crystal	space group	case	functional	remark	result	lab value
AuZnGa	F4̄3m, no. 216	-	DFT (r2SCAN)	-	E_f -0.21 eV per atom	-
Ga₂NP	R3̄m, no. 166	-	DFT-LDA	-	volume per atom 12.7 Å^3/atom	-
MnFeCo₂	P2/m, no. 10	uniaxial [100] strain of +3%, laterally clamped	DFT (PBE)	-	magnetic moment per atom 2.21 Bohr magnetons per atom	-
LiBiHfTiO₆	F4̄3m, no. 216	at 6 GPa	HSEsol	-	theoretical smallest valence-to-conduction band gap at the same k-point 2.519 eV	-
GeSi₄C	P3m1, no. 156	-	DFT (r2SCAN)	-	volume per atom 17.2 Å^3/atom	-
wurtzite InAs	-	uniaxially strained by -1% along [11̄00]	DFT (PBE)	-	min. optical phonon freq. at Γ (imag. as negative) 38.10 1/cm	-
Sc₂Ge₂Te₅	P3̄m1, no. 164	-	GLLB-SC	-	harmonic mean of the directional hole effective masses 0.557 m_e	-
GaSBr	Pmmn	-	rev-vdW-DF2	-	E_f -0.80 eV per atom	-
SnMgSTe	R3m, no. 160	-1% equibiaxial strain in (0001)	r²SCAN+rVV10	-	a-axis length 4.059 Å; length of lattice vector c 21.25 Å; density 4.973 g/cm^3; mean NN distance 2.782 Å; shortest Te–X distance (X in the first shell) 3.010 Å; longest center-to-vertex distance in the Te coordination polyhedron 3.142 Å	-
LuNi₂B₂C	I4/mmm, no. 139	-0.5% equibiaxial strain in (110)	DFT (PBE)	-	volume per atom 10.5 Å^3/atom	-
ZrNbN2	P-6m2	-	DFT (r2SCAN)	-	density of states within about 0.2 eV of the Fermi energy 0.375 states/eV per atom; ⟨v_F⟩ 4.327 10⁵ m/s	-
AgAl	Cmmm	at 2.5 GPa	DFT (PBE)	-	theoretical band-gap energy 0.00 eV	-
tetragonal MgF₂	-	-2.4% equibiaxial strain in (001)	DFT (PBEsol)	-	static dielectric constant ε_0 5.3	unstrained MgF2 (P42/mnm): static permittivity 5 (bulk value)
MnSi	P2₁3, no. 198	lattice parameters set to RhSi values	LDA (VWN)	-	magnetic moment per atom 0.62 Bohr magnetons per atom	unstrained MnSi (B20, P213): saturation moment per atom 0.2 μB (spontaneous moment per Mn; helimagnetic in zero field)
Hf₃ZrS₈	P3̄m1, no. 164	lattice parameters set to Hf₃TiS₈ values	hybrid DFT (HSE06)	-	theoretical band-gap energy 1.49 eV	-
LaCuOS	P4/nmm, no. 129	uniaxially strained by +1.5% along [110]	DFT (PBEsol)	-	total energy per atom referenced to zero strain 1.309 meV atom⁻¹; uniaxial stress (+ tensile, − compressive) 1.764 GPa	-
KLaHfRuO₆	F4̄3m, no. 216	-	MACE-MPA-0 (machine-learned potential)	-	E_f -2.59 eV per atom	-
ZrNb₃O₈	Cm, no. 8	-	SevenNet-l3i5 (machine-learned potential)	without LO-TO splitting	highest-frequency Γ mode without LO–TO splitting 779 1/cm	-
Fe3CoPtNi	P3m1	-1.5% biaxial strain in the (0001) plane	DFT (r2SCAN)	-	magnetic moment per atom 1.81 Bohr magnetons per atom	-
CdS	P6̄m2, no. 187	-	PBE+D3(BJ)	-	volume per atom 20.6 Å^3/atom	CdS (F-43m): volume 24.81 Å³/atom (diffraction)
Li2PbGeS4	I-4	-	HSE06@PBE	-	theoretical smallest valence-to-conduction band gap at the same k-point 2.527 eV	-
Mo₃Ag	Pm3̄m, no. 221	lattice parameters set to Mo₃Ni values	DFT-LDA	-	density of states within about 0.2 eV of the Fermi energy 0.541 states/eV per atom; ⟨v_F⟩ 7.048 10⁵ m/s	-
MnS	Cmc2₁, no. 36	-	DFT (PBEsol)	-	theoretical band-gap energy 1.14 eV	-
TiMo₄Cr₃N₈	P3m1, no. 156	-	MACE-MPA-0 (machine-learned potential)	-	modulus of rigidity (Hill average) 167.2 GPa; Young's modulus E in the Hill approximation 433.9 GPa; C11 568.8 GPa; C12 232.4 GPa; C13 235.6 GPa; C33 684.8 GPa	-